Computed values

SrPt3O6 (Cmmm) was studied in r2SCAN, where its bulk elastic modulus equals 201 GPa.
Tc36C17O (P-6m2) (no spin) was studied in r2SCAN, where its volume per atom equals 11 Å^3/atom.
Within r2SCAN+rVV10, the aluminum tantalum molybdenum oxide AlTaMoO6 (Cmmm) is found to have a calculated energy band gap of 0.5 eV.
Zinc-site copper (Cu(Zn)) in sodium lithium zinc telluride NaLiZnTe2 (P3m1) was studied in the study of a defect (r2SCAN, against HSE06's band edges, with one trapped carrier's self-interaction removed), where its defect formation enthalpy at mid-gap EF under the growth conditions most favourable to the defect equals 0.06 eV.
In experiments on Co3B (Fe3C type, Pnma), the saturation moment per atom is 0.84 μB (bulk magnetic measurements). Co3B (I4/mcm) was studied in r2SCAN, where its net magnetic moment μ equals 1.1 Bohr magnetons per atom.
Within rev-vdW-DF2, the tungsten molybdenum telluride W3Mo3Te8 (R-3) is found to have an E_f of -0.1 eV atom⁻¹.
Within r2SCAN, LiBa2GaO4 (P3221) is found to have a calculated energy band gap of 4.0 eV.
Within r2SCAN, Ba4ScZr2TaO12 (I4/mmm) is found to have a bulk elastic modulus of 161 GPa.
Within r2SCAN, the Zr-Ga-Al compound ZrGaAl2 (P4/mmm) is found to have a bulk elastic modulus of 108 GPa.
HfNi5Pt5ZnAl8 (I-4) was studied in r2SCAN, where its E_f equals -0.8 eV atom⁻¹.
Within r2SCAN, Ca2PbSnSi2O10 (P2_1/m) is found to have a ρ_calc of 4.83 g/cc, an energy relative to the most stable decomposition products of 97 meV per atom and an E_coh per atom of 5.48 eV atom⁻¹.
Within r2SCANh, NiTi(BO3)2 (R-3) is found to have a calculated energy band gap of 3.6 eV.
Li8Ag32IF39(101) (P4) was studied in r2SCAN, where its γ_surf equals 0.4 J m-2.
Pt2Ge (I4/mmm) was studied in r2SCAN, where its bulk elastic modulus equals 198 GPa.
Within r2SCAN, the iron tantalum germanide Fe2TaGe (Fm-3m) is found to have a net magnetic moment μ of 0.0 Bohr magnetons per atom.
the calcium bismuth oxide Ca2Bi2O7 (P3_121) was studied in r2SCAN, where its calculated minimum direct band gap equals 0.83 eV.
Within r2SCAN, a (001) slab of W-Ir-Pt compound WIrPt2 (I-4m2) is found to have a γ_surf of 2.3 J m-2.
ErNiSn (P63mc) (compare: structure) was studied in LDA against the same structure relaxed again, where its LDA energy relative to the lower-energy structure reported for its trial equals 53 meV per atom.
Within r2SCAN, V3B7 (C2/m) is found to have a ρ_calc of 4.95 g/cc, an energy relative to the most stable decomposition products of 28 meV per atom, an E_coh per atom of 6.38 eV atom⁻¹ and a N(EF) of 0.35 per eV per atom.
Within r2SCAN, CsHf8Ti16C16S12 (P-6m2) is found to have a volume per atom of 15 Å^3/atom.
luzonite-type InGa3P4 was studied in a fit to the RPA's screening (on r2SCAN's bands), where its reciprocal screening length equals 1.23 Å⁻¹.
When B2O3 (P3121) is measured, the volume is 9.05 Å³/atom (diffraction). boron oxide (B2O3) (P6_3/mcm) was studied in r2SCAN, where its volume per atom equals 12 Å^3/atom.
Within r2SCAN, the scandium titanium germanide Sc2Ti3Ge4 (Pnma) is found to have an elastic shear modulus of 76 GPa and a Young's modulus E of 187 GPa.
the calcium copper oxide CaCu3O4 (Pm-3n) was studied in r2SCAN+U, where its E_f equals -1.4 eV atom⁻¹.